Calculated properties

[PET-MAD-S 1.6 (machine-learned potential)] trigonal Al3P2As (#156), +1.5% biaxial strain parallel to (10-10): V/N = 21.8 A^3/atom
[r2SCAN] trigonal Ga3NPAs (#156): V/N = 18.0 A^3/atom
[PET-MAD-S 1.6 (machine-learned potential)] hexagonal Y2MgGeS6 (#187): V/N = 23.5 A^3/atom
[MACE-MPA-0 (machine-learned potential)] BaCoPdAs2 (I-4m2) (remark: not the ground state): V/N = 21.8 A^3/atom
[r2SCAN] tetragonal Ru2CaSrO6 (#121), -2.4% biaxial strain parallel to (001): V/N = 11.5 A^3/atom
[PET-MAD-S 1.6 (machine-learned potential)] orthorhombic Hg2CdMgS4 (#25): V/N = 25.0 A^3/atom
[PBEsol] tetragonal NbNa3O8 (#121): V/N = 12.3 A^3/atom
[SevenNet-0 (machine-learned potential)] orthorhombic Zr2GeO6 (#71): V/N = 10.8 A^3/atom
[PBE+U] K6TiCr2F18 (P321): V/N = 19.3 A^3/atom
[PET-OMat-S (machine-learned potential)] monoclinic Cd2As3I (#15), +1.5% biaxial strain parallel to (001): V/N = 28.8 A^3/atom; vs expt.: unstrained Cd2As3I (C2/c): volume = 26.35 Å³/atom (diffraction)
[PBEsol] orthorhombic Nb2ZrHfSi4 (#47), external pressure of 6 GPa: V/N = 15.7 A^3/atom
[r2SCAN] orthorhombic Al2YN3 (#63): V/N = 10.8 A^3/atom
[r2SCAN] HfTa3C4 (Pm-3m): V/N = 11.4 A^3/atom
[rigid-ion Morse (force field)] TiSn2Si3O12 (P2), +2% biaxial strain in the (100) plane: V/N = 16.9 A^3/atom
[PET-OMAD-S (machine-learned potential)] SnSi3CGe3 (Cm), +1.5% biaxial strain in the (010) plane: V/N = 19.6 A^3/atom
[PBE] hexagonal In10CdCa (#191): V/N = 30.1 A^3/atom
[PET-MAD-S 1.6 (machine-learned potential)] rhombohedral ZrHfC2 (#166), +3% biaxial strain parallel to (0001): V/N = 13.4 A^3/atom
[MACE-MPA-0 (machine-learned potential)] tetragonal NiScLaO4 (#107), external pressure of 2 GPa: V/N = 12.1 A^3/atom
[PBEsol] monoclinic Ge2Sc2SeTe4 (#8): V/N = 26.8 A^3/atom
[EAM (force field)] hexagonal Co6TaW (#187), external pressure of 20 GPa: V/N = 11.2 A^3/atom
[vdW-DF-C09] orthorhombic Al3Cu2Ir (#42): V/N = 13.8 A^3/atom
[PBE+U] monoclinic Fe3CrAg4O8 (#12): V/N = 12.0 A^3/atom
[PBE+D4] tetragonal AgRbO (#139): V/N = 24.9 A^3/atom; vs expt.: volume = 23.74 Å³/atom (diffraction)
[PET-MAD-S 1.6 (machine-learned potential)] trigonal GeAl2 (#164): V/N = 16.7 A^3/atom